compound & space group & functional & volume [Å³/atom] & expt. \\
\hline
AlBaF$_5$ & Immm & r²SCAN & 13 & AlBaF5 (P212121): volume 13.55 Å³/atom (diffraction) \\
Ta$_6$TeSe$_2$ & C2/m & r2SCAN+rVV10 & 20 & - \\
CoKN & Pnma & r²SCAN & 23 & - \\
FeCuBaF$_7$ & Cc & r²SCAN & 13 & volume 13.19 Å³/atom (diffraction) \\
ScB$_{12}$ & Fm$\bar{3}$m & r²SCAN & 8 & volume 7.80 Å³/atom (diffraction) \\
VBaCs$_2$I$_6$ & P2$_1$/c & PBE & 47 & - \\
CoPSe & Pca2$_1$ & r2SCAN+rVV10 & 14 & - \\
VCsO$_3$ & Pbcm & r²SCAN & 19 & volume 19.11 Å³/atom (diffraction) \\
InPa$_2$C & P6$_3$/mmc & r²SCAN & 21 & - \\
CoKF$_4$ & C2/c & r2SCAN+U & 14 & - \\
Zn$_2$SiTe$_4$ & I$\bar{4}$2m & r2SCAN+rVV10 & 30 & - \\
FeNbGe & P$\bar{6}$2m & r²SCAN & 15 & - \\